ScAuAl (P-62c): theory against experiment

Lattice constant c: calculated: r2SCAN 7.536 Å | measured: 7.242 Å (single crystal, 295 K, single-crystal X-ray diffraction)
Lattice constant a: calculated: r2SCAN 7.131 Å | measured: 7.229 Å (single crystal, 295 K, single-crystal X-ray diffraction)